Relaxed structures from a DFT study of Be on Pb's site in PbTiO3 (P4mm)

They can include metastable forms and reference structures, such as a clean host or a free molecule. Learned potentials proposed many of the starting structures, and made any amorphous part.

A periodic cell (BeO36Pb11Ti12), relaxed in r2SCAN with forces of up to 0.12 eV/Å left:
60
Lattice="7.6846 -3.8423 4.4826 3.8423 7.6846 -4.4826 -3.8423 7.6846 4.4826" pbc="T T T"
Be 3.843 7.683 -2.983
O 3.848 5.941 -2.835
Ti 5.788 5.757 -2.353
O 1.996 1.991 -0.625
O 1.919 5.729 -0.611
O 5.791 5.75 -0.594
O 1.924 9.632 -0.602
Pb -0.002 3.738 0.04
Pb 7.785 3.839 0.041
Pb -0.004 11.637 0.036
Pb 3.837 3.832 0.051
Pb -0.014 7.68 0.065
Pb 7.705 7.683 0.062
Pb 3.838 11.543 0.066
Pb 3.846 7.688 0.163
O 5.785 0.018 1.617
O 0.001 1.74 1.649
O 5.733 3.824 1.648
O -0.004 5.763 1.63
O 0.001 9.604 1.625
O 1.716 0.003 1.672
O 3.813 1.859 1.672
O 7.71 1.975 1.66
O 1.865 3.815 1.679
O 9.807 3.842 1.658
O 3.823 5.745 1.665
O 7.708 5.69 1.676
O 1.913 7.687 1.662
O 5.765 7.668 1.662
O 3.832 9.613 1.66
O 1.875 11.562 1.669
Ti 1.935 1.936 2.132
Ti 5.764 1.916 2.096
Ti 9.595 1.9 2.116
Ti 5.756 5.739 2.1
Ti 1.89 5.758 2.1
Ti 9.593 5.78 2.122
Ti 1.899 9.617 2.097
Ti 5.778 9.623 2.122
O 5.716 -1.839 3.859
O 1.933 1.928 3.891
O 5.762 1.902 3.851
O -1.843 5.705 3.865
O 1.892 5.769 3.858
O 5.758 5.752 3.854
O 1.903 9.615 3.855
O 5.711 9.556 3.863
Pb -0.074 7.685 4.521
Pb 3.841 7.685 4.516
Pb 3.847 3.846 4.586
O 5.804 -0.025 6.144
O 5.776 3.845 6.144
O -0.02 5.832 6.148
O 3.857 5.793 6.143
O 5.813 7.712 6.126
O 3.853 1.899 6.153
O 1.904 3.864 6.159
Ti 5.776 1.928 6.605
Ti 1.943 5.784 6.599
Ti 5.777 5.763 6.598

A periodic cell (BeO36Pb11Ti12, charge +2), relaxed in r2SCAN with forces of up to 0.13 eV/Å left:
60
Lattice="7.6846 -3.8423 4.4826 3.8423 7.6846 -4.4826 -3.8423 7.6846 4.4826" pbc="T T T"
Be 3.478 7.403 -3.233
O 3.83 5.956 -2.898
Ti 5.795 5.692 -2.422
O 5.744 5.747 -0.663
O 1.95 9.615 -0.692
O 2.101 2.017 -0.56
O 1.887 5.749 -0.627
Pb 7.691 3.8 -0.016
Pb 3.919 3.881 -0.041
Pb -0.049 7.722 0.072
Pb 3.823 7.74 0.107
Pb 7.593 7.765 0.05
O 0.689 0.824 1.43
O 9.724 3.919 1.573
O 3.776 5.715 1.647
O -0.017 5.823 1.624
O -0.002 9.609 1.624
O 5.773 0.038 1.707
O 1.966 0.084 1.65
O 3.912 2.002 1.696
O 7.706 1.983 1.664
O 1.731 3.829 1.697
O 5.793 3.874 1.652
O 7.61 5.817 1.732
O 1.923 7.706 1.662
O 5.692 7.694 1.662
O 3.823 9.651 1.66
O 1.853 11.55 1.66
Ti 9.382 5.817 2.042
Ti 9.543 1.856 2.102
Ti 5.803 1.955 2.134
Ti 2.13 2.078 2.101
Ti 1.876 5.792 2.089
Ti 5.65 5.762 2.128
Ti 1.911 9.607 2.093
Ti 5.758 9.636 2.173
O 5.808 1.915 3.894
O 1.954 1.966 3.853
O -1.826 5.729 3.921
O 1.878 5.802 3.851
O 5.675 5.791 3.886
O 1.914 9.647 3.858
O 5.689 9.574 3.915
O 5.75 -1.843 4.002
Pb 7.626 0.141 4.439
Pb 0.036 3.863 4.532
Pb 0.081 7.659 4.456
Pb 7.641 7.717 4.501
Pb 3.818 7.632 4.555
Pb 3.843 3.894 4.689
O 5.933 -0.049 6.173
O 3.85 1.855 6.208
O 1.902 3.885 6.233
O 5.751 3.851 6.22
O -0.025 5.866 6.203
O 5.809 7.71 6.174
O 3.843 5.817 6.25
Ti 5.767 1.943 6.661
Ti 1.949 5.795 6.73
Ti 5.782 5.754 6.683

A periodic cell (BeO36Pb11Ti12), relaxed in r2SCAN with forces of up to 0.15 eV/Å left:
60
Lattice="7.6846 -3.8423 4.4826 3.8423 7.6846 -4.4826 -3.8423 7.6846 4.4826" pbc="T T T"
Be 3.829 8.071 -3.018
O 3.838 5.55 -2.681
Ti 5.725 5.766 -2.366
O 1.95 2.011 -0.562
O 1.891 5.762 -0.604
O 5.802 5.763 -0.602
O 1.91 9.638 -0.6
Pb -0.028 3.833 0.047
Pb 7.721 3.849 0.013
Pb 3.823 3.886 0.019
Pb -0.043 7.701 0.096
Pb 7.679 7.727 0.057
Pb -0.029 11.579 0.088
Pb 3.831 11.551 0.091
Pb 3.841 7.708 0.157
O 5.812 0.038 1.637
O -0.016 1.961 1.642
O 5.687 3.84 1.624
O 1.512 0.016 1.688
O 3.804 1.821 1.672
O 7.72 2.053 1.664
O 1.917 3.862 1.676
O 9.987 3.859 1.672
O 7.706 5.635 1.692
O -0.03 5.759 1.673
O 3.821 5.796 1.666
O 1.876 7.7 1.669
O 5.81 7.671 1.674
O 3.848 9.559 1.684
O -0.016 9.656 1.691
O 2.002 11.527 1.683
Ti 5.78 1.944 2.082
Ti 9.633 1.916 2.116
Ti 1.961 1.988 2.105
Ti 1.885 5.788 2.115
Ti 5.739 5.751 2.102
Ti 9.551 5.832 2.129
Ti 1.908 9.626 2.124
Ti 5.771 9.628 2.169
O 5.757 1.943 3.84
O 5.686 -1.817 3.894
O 1.948 1.945 3.861
O -1.887 5.725 3.927
O 5.738 5.743 3.857
O 1.875 5.804 3.874
O 1.916 9.63 3.886
O 5.726 9.554 3.91
Pb -0.009 7.675 4.513
Pb 3.857 7.684 4.545
Pb 3.833 3.864 4.617
O -0.048 5.912 6.147
O 5.718 0.021 6.172
O 3.831 1.959 6.17
O 1.837 3.873 6.203
O 5.776 3.861 6.183
O 3.814 5.751 6.179
O 5.673 7.682 6.152
Ti 1.91 5.797 6.634
Ti 5.737 1.955 6.668
Ti 5.733 5.776 6.661

A periodic cell (BeO69Pb22Ti23), relaxed in r2SCAN:
115
Lattice="-11.5269 3.8423 0 0 -11.5269 4.4826 -3.8423 7.6846 8.9651" pbc="T T T"
Be -11.528 4.222 1.475
O -3.802 -1.776 1.692
O -9.514 -0.018 1.692
O -5.84 0.021 1.67
O -1.518 0.001 1.688
O -3.819 1.793 1.704
O -7.728 2.059 1.684
O -10.011 3.844 1.686
O -11.527 1.69 1.801
Ti -9.598 -1.925 2.135
Ti -5.75 -1.901 2.122
Ti -1.88 -1.94 2.129
Ti -9.646 1.904 2.124
Ti -5.792 1.923 2.117
Ti -1.97 1.967 2.135
O -5.772 -5.789 3.902
O -1.928 -5.779 3.9
O -9.557 -5.698 3.925
O -9.59 -1.94 3.895
O -5.759 -1.908 3.882
O -1.934 -1.925 3.891
O -9.592 1.921 3.886
O -5.782 1.922 3.875
O -1.938 1.939 3.89
O -9.578 5.776 3.881
Pb -7.721 -7.705 4.522
Pb -3.838 -7.673 4.543
Pb -11.522 -3.884 4.548
Pb -7.678 -3.821 4.552
Pb -3.836 -3.835 4.576
Pb -11.52 0.011 4.568
Pb -7.686 0.011 4.582
Pb -3.852 0 4.59
Pb -7.668 3.846 4.6
Pb -3.846 3.857 4.612
Pb -11.519 3.84 4.652
O -5.692 -7.705 6.137
O -11.527 -5.736 6.144
O -1.942 -7.69 6.174
O -7.706 -5.898 6.175
O -3.834 -5.746 6.154
O -5.805 -3.866 6.156
O -9.579 -3.848 6.172
O -1.907 -3.841 6.151
O -11.521 -1.942 6.159
O -7.687 -1.914 6.161
O -3.849 -1.942 6.159
O -9.611 0.001 6.166
O -5.758 -0.004 6.17
O -11.524 1.926 6.17
O -7.682 1.917 6.176
O -3.845 1.917 6.182
O -13.454 3.84 6.175
O -9.6 3.843 6.186
O -5.762 3.839 6.182
O -11.523 5.764 6.189
O -7.676 5.76 6.184
O -13.452 7.682 6.184
Ti -5.742 -5.786 6.598
Ti -1.909 -5.751 6.607
Ti -9.556 -5.72 6.609
Ti -9.609 -1.91 6.619
Ti -5.771 -1.929 6.615
Ti -1.926 -1.926 6.619
Ti -9.6 1.916 6.634
Ti -5.763 1.918 6.64
Ti -13.454 5.767 6.639
Ti -9.59 5.768 6.639
Ti -5.748 5.764 6.68
O -5.753 -5.781 8.353
O -13.444 -1.913 8.364
O -9.611 -1.924 8.376
O -5.761 -1.941 8.37
O -13.457 1.904 8.374
O -9.604 1.908 8.389
O -5.776 1.914 8.397
O -5.801 5.703 8.424
O -13.439 5.756 8.396
O -9.571 5.786 8.399
O -13.412 9.548 8.423
Pb -7.636 7.669 9.016
Pb -11.536 -3.834 9.095
Pb -7.663 -3.84 9.092
Pb -3.84 -3.846 9.113
Pb -11.54 -0.006 9.089
Pb -7.676 -0.018 9.086
Pb -3.843 -0.007 9.088
Pb -11.53 3.83 9.088
Pb -7.673 3.834 9.067
Pb -3.845 3.883 9.069
Pb -11.544 7.676 9.053
O -13.465 3.836 10.648
O -11.509 5.711 10.648
O -3.841 -5.774 10.678
O -9.597 -3.845 10.662
O -5.777 -3.85 10.683
O -11.531 -1.937 10.67
O -7.683 -1.917 10.666
O -3.84 -1.926 10.675
O -13.423 -0.003 10.686
O -9.628 -0.008 10.662
O -5.743 -0.01 10.657
O -11.522 1.946 10.66
O -7.691 1.867 10.659
O -3.84 1.953 10.667
O -5.853 3.825 10.658
O -9.54 3.854 10.671
Ti -9.606 -1.922 11.113
Ti -13.457 1.915 11.146
Ti -9.601 1.918 11.106
Ti -5.765 1.913 11.105
Ti -13.459 -1.917 11.162
Ti -5.748 -1.933 11.151
O -9.607 -1.912 12.874
O -5.809 -1.871 12.894

A periodic cell (BeO36Pb11Ti12), relaxed in HSE06 with forces of up to 0.17 eV/Å left:
60
Lattice="7.6846 -3.8423 4.4826 3.8423 7.6846 -4.4826 -3.8423 7.6846 4.4826" pbc="T T T"
Be 3.826 8.069 -2.986
O 3.833 5.545 -2.684
Ti 5.711 5.762 -2.364
O 1.943 2.005 -0.602
O 1.891 5.761 -0.631
O 5.8 5.758 -0.637
O 1.909 9.64 -0.634
Pb -0.024 3.831 0.083
Pb 3.825 3.89 0.051
Pb 7.724 3.853 0.056
Pb -0.039 7.705 0.139
Pb 7.671 7.736 0.092
Pb 3.83 11.545 0.133
Pb -0.03 11.579 0.138
Pb 3.845 7.712 0.177
O 5.81 0.043 1.633
O 5.689 3.843 1.616
O 1.508 0.014 1.693
O 3.803 1.828 1.664
O -0.018 1.954 1.654
O 7.723 2.056 1.661
O 1.921 3.859 1.672
O 9.991 3.853 1.684
O 7.708 5.643 1.684
O -0.023 5.758 1.67
O 3.824 5.803 1.661
O 1.887 7.699 1.668
O 5.806 7.669 1.671
O 3.846 9.555 1.682
O -0.012 9.654 1.691
O 2.002 11.524 1.679
Ti 5.779 1.948 2.085
Ti 9.639 1.912 2.128
Ti 1.963 1.984 2.1
Ti 5.744 5.748 2.11
Ti 1.886 5.784 2.12
Ti 9.55 5.824 2.132
Ti 1.906 9.627 2.13
Ti 5.769 9.63 2.168
O 5.76 1.945 3.803
O 1.951 1.952 3.82
O 5.734 5.741 3.824
O 1.878 5.802 3.84
O 5.688 -1.814 3.852
O -1.89 5.725 3.884
O 1.919 9.633 3.854
O 5.731 9.56 3.872
Pb -0.015 7.683 4.549
Pb 3.852 7.683 4.596
Pb 3.83 3.868 4.657
O -0.056 5.912 6.142
O 5.671 7.681 6.148
O 5.716 0.01 6.167
O 3.83 1.958 6.17
O 1.834 3.875 6.199
O 5.775 3.858 6.182
O 3.815 5.748 6.178
Ti 1.909 5.801 6.63
Ti 5.743 1.949 6.662
Ti 5.737 5.777 6.66

A periodic cell (BeO36Pb11Ti12, charge +2), relaxed in HSE06 with forces of up to 0.22 eV/Å left:
60
Lattice="7.6846 -3.8423 4.4826 3.8423 7.6846 -4.4826 -3.8423 7.6846 4.4826" pbc="T T T"
Be 3.488 7.417 -3.184
O 3.831 5.964 -2.88
Ti 5.801 5.684 -2.41
O 1.87 5.74 -0.652
O 5.748 5.725 -0.688
O 1.915 9.631 -0.695
O 2.097 2.016 -0.603
Pb 7.689 3.806 0.01
Pb 3.92 3.881 -0.009
Pb -0.049 7.731 0.105
Pb 3.817 7.741 0.139
Pb 7.591 7.773 0.086
Pb 3.887 11.537 0.084
O 0.732 0.813 1.442
O 5.781 3.875 1.642
O 9.731 3.938 1.593
O 3.774 5.724 1.639
O -0.017 5.804 1.619
O -0.001 9.616 1.627
O 5.776 0.039 1.684
O 1.968 0.093 1.663
O 3.917 1.991 1.703
O 7.71 1.987 1.657
O 1.754 3.824 1.694
O 7.602 5.806 1.732
O 1.913 7.702 1.66
O 5.694 7.691 1.65
O 3.818 9.651 1.65
O 1.853 11.555 1.66
Ti 9.542 1.859 2.111
Ti 5.807 1.954 2.129
Ti 2.145 2.076 2.122
Ti 1.874 5.787 2.095
Ti 5.645 5.762 2.135
Ti 9.361 5.827 2.073
Ti 1.907 9.605 2.096
Ti 5.754 9.634 2.171
O 1.973 1.972 3.845
O 1.872 5.812 3.82
O 1.922 9.648 3.825
O 5.728 -1.836 3.942
O 5.828 1.907 3.856
O -1.822 5.725 3.881
O 5.673 5.788 3.855
O 5.687 9.579 3.874
Pb 7.622 0.135 4.469
Pb 0.085 7.655 4.479
Pb 7.638 7.714 4.53
Pb 3.82 7.629 4.579
Pb 3.849 3.892 4.719
O 5.911 -0.058 6.161
O 3.85 1.861 6.206
O 5.759 3.849 6.215
O 1.898 3.882 6.222
O 3.842 5.815 6.238
O -0.029 5.857 6.18
O 5.809 7.72 6.168
Ti 5.767 1.944 6.665
Ti 1.944 5.796 6.719
Ti 5.788 5.758 6.683

A periodic cell (BeO36Pb11Ti12, charge +2), relaxed in DD-RSH-CAM with forces of up to 0.14 eV/Å left:
60
Lattice="7.6846 -3.8423 4.4826 3.8423 7.6846 -4.4826 -3.8423 7.6846 4.4826" pbc="T T T"
Be 3.498 7.428 -3.14
O 3.827 5.974 -2.861
Ti 5.797 5.679 -2.412
O 1.854 5.738 -0.669
O 5.755 5.712 -0.704
O 1.885 9.638 -0.697
O 2.099 2.01 -0.611
Pb 7.682 3.805 0.014
Pb 3.919 3.882 0.001
Pb -0.052 7.73 0.126
Pb 7.586 7.775 0.092
Pb 3.885 11.545 0.094
Pb -0.05 11.55 0.063
Pb 3.82 7.739 0.164
O 0.754 0.805 1.47
O 5.769 3.869 1.645
O 9.746 3.954 1.614
O 3.777 5.743 1.637
O -0.019 5.792 1.617
O 5.697 7.697 1.65
O -0.006 9.62 1.63
O 3.816 9.646 1.643
O 5.785 0.036 1.676
O 1.977 0.086 1.681
O 3.927 1.983 1.697
O 7.71 1.997 1.652
O 1.785 3.824 1.695
O 7.586 5.798 1.721
O 1.911 7.703 1.653
O 1.853 11.553 1.653
Ti 9.539 1.858 2.107
Ti 5.81 1.95 2.123
Ti 2.162 2.074 2.122
Ti 1.875 5.783 2.084
Ti 5.651 5.759 2.125
Ti 9.329 5.826 2.088
Ti 1.902 9.609 2.088
Ti 5.755 9.638 2.17
O 5.843 1.895 3.839
O 1.988 1.974 3.829
O 1.871 5.815 3.798
O 5.674 5.793 3.835
O 1.919 9.655 3.805
O 5.716 -1.834 3.924
O -1.823 5.724 3.873
O 5.681 9.581 3.86
Pb 7.618 0.155 4.48
Pb 0.1 7.646 4.493
Pb 3.828 7.63 4.596
Pb 3.848 3.892 4.742
O 5.887 -0.064 6.16
O 3.851 1.869 6.202
O 5.764 3.846 6.22
O 1.897 3.882 6.214
O -0.029 5.846 6.171
O 3.844 5.809 6.234
O 5.803 7.721 6.168
Ti 5.768 1.94 6.667
Ti 1.942 5.798 6.712
Ti 5.786 5.761 6.684

A periodic cell (BeO36Pb11Ti12), relaxed in DD-RSH-CAM with forces of up to 0.14 eV/Å left:
60
Lattice="7.6846 -3.8423 4.4826 3.8423 7.6846 -4.4826 -3.8423 7.6846 4.4826" pbc="T T T"
Be 3.827 8.07 -2.962
O 3.834 5.549 -2.69
Ti 5.707 5.761 -2.362
O 1.943 2.007 -0.614
O 1.896 5.753 -0.645
O 5.791 5.751 -0.649
O 1.906 9.645 -0.643
Pb -0.024 3.828 0.092
Pb 3.828 3.894 0.073
Pb 7.72 3.851 0.064
Pb -0.033 7.703 0.15
Pb 7.669 7.732 0.106
Pb 3.824 11.547 0.145
Pb -0.029 11.582 0.134
Pb 3.841 7.712 0.203
O 5.806 0.042 1.627
O 5.699 3.843 1.617
O 1.504 0.017 1.715
O 3.798 1.833 1.662
O -0.017 1.949 1.671
O 7.725 2.046 1.656
O 1.915 3.859 1.67
O 9.995 3.857 1.71
O 7.712 5.65 1.682
O -0.022 5.762 1.666
O 3.824 5.797 1.661
O 1.886 7.701 1.67
O 5.802 7.67 1.666
O 3.846 9.567 1.681
O -0.012 9.651 1.693
O 1.988 11.523 1.677
Ti 5.777 1.946 2.081
Ti 9.642 1.913 2.128
Ti 1.958 1.987 2.108
Ti 5.744 5.75 2.107
Ti 1.886 5.784 2.119
Ti 9.553 5.83 2.137
Ti 1.906 9.627 2.133
Ti 5.769 9.628 2.169
O 5.688 -1.813 3.835
O 5.761 1.942 3.786
O 1.956 1.955 3.814
O 5.735 5.735 3.809
O 1.879 5.803 3.826
O 1.914 9.635 3.844
O -1.887 5.724 3.867
O 5.731 9.561 3.859
Pb -0.015 7.676 4.559
Pb 3.856 7.687 4.601
Pb 3.829 3.869 4.668
O -0.059 5.903 6.136
O 5.683 7.68 6.146
O 5.724 0.012 6.16
O 3.831 1.955 6.166
O 1.841 3.875 6.196
O 5.774 3.858 6.179
O 3.815 5.757 6.174
Ti 1.906 5.801 6.627
Ti 5.745 1.947 6.659
Ti 5.738 5.776 6.66
